Computed values

With r2SCAN+D4, we obtain for ZrNBr [Pmmn] a magnetization M of 0.00 μB per atom.
Calculations on hexagonal Ba₂W₃P₃ [P-6m2] with PBE yield a mean atomic volume of 23.0 A^3/atom.
Calculations on hexagonal CaPtGe [P6₃/mmc] with PBEsol yield a heat of formation of -0.85 eV/atom.
Calculations on cubic NbSeI [F-43m] with optB86b-vdW yield a mean atomic volume of 26.2 A^3/atom. As measured, it has a volume of 25.95 Å³/atom (diffraction).
Calculations on tetragonal CdSiSe₃ [I-42d] with r2SCAN yield a density of 4.60 g/cm^3, an E_compound − E_competing phases of 30 meV/atom and an E_coh of 3.26 eV/atom.
Calculations on rhombohedral Rb₃Cu₃As₂ [R-3m] with r2SCAN+rVV10 yield a magnetization M of 0.00 μB per atom.
Calculations on Chevrel-type NaMo₆S₈ with r2SCAN, from the optical spectrum yield a free-carrier plasma frequency ωp of 1.84 eV.
With r2SCAN+rVV10, we obtain for trigonal BaPb₂ [P-3m1] a magnetization M of 0.00 μB per atom.
With r2SCAN, we obtain for Na₄Al₃Ge₃O₁₂Cl sodalite a static dielectric constant κ of 5.0.
Calculations on RbHgCl [P4/nmm] with r2SCAN+rVV10 yield a heat of formation of -1.41 eV/atom.
Calculations on monoclinic K₃LiTi₂O₆ [C2/m] with HSE06, of the electrons alone, at long wavelengths yield a Δn of 0.190 and a refractive index (RI) of 1.947.
With r2SCAN, we obtain for TlLuSe2 [R-3m] a density of 7.97 g/cm^3, an E_compound − E_competing phases of -67 meV/atom and an E_coh of 4.41 eV/atom.
With self-consistent phonons (a learned potential corrected by r2SCAN, on DFT's structure as the potential relaxed it when warm), we obtain for orthorhombic Ta₃Rh₃ZnSb₂ [Imm2] (temperature: 300) a static ω_min in the supercell (SCPH, r2SCAN-corrected ML potential, T = 300 K) of 29 1/cm, a SCPH static frequency of the lowest cell-doubling phonon at room temperature with an r2SCAN-corrected MLIP of 58 1/cm, a static frequency of the lowest Γ-point optical phonon at room temperature from SCPH with an r2SCAN-corrected potential of 108 1/cm, an anharmonicity score σ^A at room temperature from SCPH using an r2SCAN-corrected MLIP of 0.14, a mean atomic volume at room temperature by SCPH with an r²SCAN-corrected machine-learned force field of 18.91 A^3/atom and a SCPH lattice vibrational free energy at room temperature (r2SCAN-corrected machine-learned force field) of -21.5 meV/atom.
With r2SCAN, for the best-conducting or the mean polarisation, we obtain for tetragonal Li₃Pt₂Sb₂ [P-4m2] (remark: above a zero of ε1 at 2.63 eV that is too damped to count) a lowest plasmon energy (best-conducting or mean polarization) of 15.34 eV.
With r2SCAN, we obtain for rhombohedral scandium aluminate [R-3] a density of 3.97 g/cm^3, an E_compound − E_competing phases of 69 meV/atom and an E_coh of 6.74 eV/atom. In the lab, ScAlO3 (perovskite, Pnma) shows a density of 4.28 g/cm³.
With r2SCAN, we obtain for tetragonal Y₂Mg₄Cd₂Te [I4/mmm] a density of 4.79 g/cm^3, an E_compound − E_competing phases of 123 meV/atom, an E_coh of 2.55 eV/atom and a D(EF) of 0.42 per eV per atom.